First-principles data

Calculations on AlScBN3 (space group No. 164) with HSE06 yield a theoretical bandgap energy of 0.00 eV. With PBE, we obtain for MgCu2SiO4 (space group No. 164) (at 9 GPa) a theoretical bandgap energy of 0.00 eV. With PBEsol, we obtain for PbSi2Ge3 (space group C222) (+1.5% biaxial strain in the (010) plane) a theoretical bandgap energy of 0.00 eV. Calculations on HfW3N4 (space group Cmmm) with PBEsol yield a theoretical bandgap energy of 0.00 eV. Calculations on AlTi3N (space group No. 221) (+1.5% biaxial strain in the (001) plane) with r²SCAN yield a theoretical bandgap energy of 0.00 eV. Calculations on MoSeTe (space group No. 187) with LDA (VWN) yield a theoretical bandgap energy of 0.58 eV. Calculations on W3Ti2Si4 (space group C2/m) (on the lattice of W3Zr2Si4) with PBEsol yield a theoretical bandgap energy of 0.00 eV. Calculations on TiSiO4 (space group No. 3) (+1.5% uniaxial strain along [010]) with PBEsol yield a theoretical bandgap energy of 3.99 eV. Calculations on HfZrGe2O8 (space group I-4) (-1.5% biaxial strain in the (001) plane) with PBE yield a theoretical bandgap energy of 4.25 eV. With r2SCANh, we obtain for NiPtZr2Ge2 (space group No. 115) a theoretical bandgap energy of 0.89 eV. Calculations on TaNS (space group No. 12) with HSE06@PBE yield a theoretical bandgap energy of 2.10 eV. With PBEsol+U, we obtain for hcp Lu a theoretical bandgap energy of 0.00 eV. In experiments on Lu (P63/mmc), the band gap is 0 eV (a metal, no gap). With vdW-DF2, we obtain for TiSi (space group Cmmm) a theoretical bandgap energy of 0.00 eV. In experiments on TiSi (Pnma), the band gap is 0 eV (metallic, no gap). With RPBE, we obtain for TaPb2BiO6 (space group No. 225) a theoretical bandgap energy of 0.87 eV. With HSE06, we obtain for Ag2Ba2PSb (space group No. 187) a theoretical bandgap energy of 0.45 eV. Calculations on Na4Br3Cl (space group Pm-3m) (at 2 GPa) with GW (G0W0@PBEsol) yield a theoretical bandgap energy of 7.17 eV.